Computed values

crystal & space group & theory & r2SCAN-calculated gap including spin-orbit effects [eV] & measured \\
\hline
β-GaO(OH) & Pmn2$_1$ & r²SCAN + spin-orbit coupling & 4.08 & GaO(OH) (Pnma): band gap 4.9 eV (nanostructure, UV-vis absorption) \\
SrPO$_3$F & P2$_1$/c & r²SCAN + spin-orbit coupling & 6.32 & - \\
Na$_3$BaSr$_2$Sb$_2$As & Amm2 & r²SCAN + spin-orbit coupling & 1.34 & - \\
Sr$_2$SiSe$_2$S$_2$ & P2$_1$/m & r²SCAN + spin-orbit coupling & 2.72 & - \\
Li2MgTiO4 & I-4m2 & r²SCAN + spin-orbit coupling & 2.30 & - \\
ZnTe$_2$O$_5$ & Pbcn & r²SCAN + spin-orbit coupling & 2.67 & - \\
scandium chloride (Sc$_2$Cl$_3$) & C2/m & r²SCAN + spin-orbit coupling & 0.75 & - \\
C6H8AgN3O2 & P21 & r²SCAN + spin-orbit coupling & 4.22 & - \\
C$_4$H$_4$Li$_2$O$_6$ & C2 & r²SCAN + spin-orbit coupling & 5.04 & - \\
rubidium thallium sulfide (RbTlS$_3$) & P2$_1$ & r²SCAN + spin-orbit coupling & 1.24 & - \\
cesium rubidium iodide (CsRbI$_2$) & P4/mmm & r²SCAN + spin-orbit coupling & 4.32 & - \\
C$_8$H$_{10}$N$_2$O$_4$ & P$\bar{1}$ & r²SCAN + spin-orbit coupling & 3.27 & - \\
C$_{13}$H$_{15}$FN$_2$O$_3$ & P$\bar{1}$ & r²SCAN + spin-orbit coupling & 2.47 & - \\
hafnium titanium oxide (HfTiO$_4$) & I$\bar{4}$m2 & r²SCAN + spin-orbit coupling & 2.63 & HfTiO4 (orthorhombic, Pbcn): optical gap 3.42 eV (nanostructure, nanocrystalline sputtered film, allowed indirect transition, optical transmission) \\
CH4FMgNa3O7P2 & P21/m & r²SCAN + spin-orbit coupling & 5.78 & - \\
Na3Cd2SbO6 & C2/m & r²SCAN + spin-orbit coupling & 2.18 & - \\
cesium strontium zinc fluoride (Cs$_3$SrZn$_2$F$_9$) & P$\bar{3}$m1 & r²SCAN + spin-orbit coupling & 5.67 & - \\
Ag$_2$BeGeO$_4$ & I$\bar{4}$ & r²SCAN + spin-orbit coupling & 1.00 & - \\
CaB$_2$C$_2$ & I4/mcm & r²SCAN + spin-orbit coupling & 0.67 & - \\
gallium aluminum telluride (GaAl$_2$Te$_3$) & C2/m & r²SCAN + spin-orbit coupling & 1.58 & - \\
FrHF$_2$ & I4/mcm & r²SCAN + spin-orbit coupling & 6.44 & - \\
Tl2TiGe3O9 & P63/m & r²SCAN + spin-orbit coupling & 3.05 & - \\
silver palladium rhodium oxide (AgPdRhO$_4$) & Imma & r²SCAN + spin-orbit coupling & 0.26 & - \\
thallium indium gallium selenide (Tl$_2$InGaSe$_4$) & I$\bar{4}$ & r²SCAN + spin-orbit coupling & 1.75 & - \\
lanthanum gallium zirconium oxide (LaGaZrO$_5$) & C2/c & r²SCAN + spin-orbit coupling & 4.80 & - \\
C$_{10}$H$_6$Cu$_2$N$_4$ & C2/c & r²SCAN + spin-orbit coupling & 1.60 & - \\
monoclinic CdSiO$_3$ & - & r²SCAN + spin-orbit coupling & 3.32 & band gap 5.1 eV (powder, 10 K, synchrotron UV-VUV luminescence excitation edge) \\
K2NaI3 & Immm & r²SCAN + spin-orbit coupling & 4.17 & - \\
radium thorium antimonide (RaThSb$_2$) & R$\bar{3}$m & r²SCAN + spin-orbit coupling & 0.18 & - \\
C$_{11}$H$_9$BrN$_2$O$_2$ & P$\bar{1}$ & r²SCAN + spin-orbit coupling & 3.18 & - \\
Ba$_2$La$_2$MgTi$_3$O$_{12}$ & P$\bar{3}$ & r²SCAN + spin-orbit coupling & 2.40 & - \\
Na2SnO3 & C2/c & r²SCAN + spin-orbit coupling & 3.43 & band gap 4.2 eV (powder, diffuse reflectance at room temperature) \\